r²SCAN+rVV10 predicts that a SnI₂(0001) slab (space group P-3m1, no. 164) has an ionization energy of 5.98 eV. As measured, SnI2 (C2/m) has an ionisation energy of 5.64 eV (film, UPS).

DFT-r2SCAN gives a HfV(PO₄)₃(01-12) slab (space group R-3, no. 148) an ionization energy of 8.63 eV.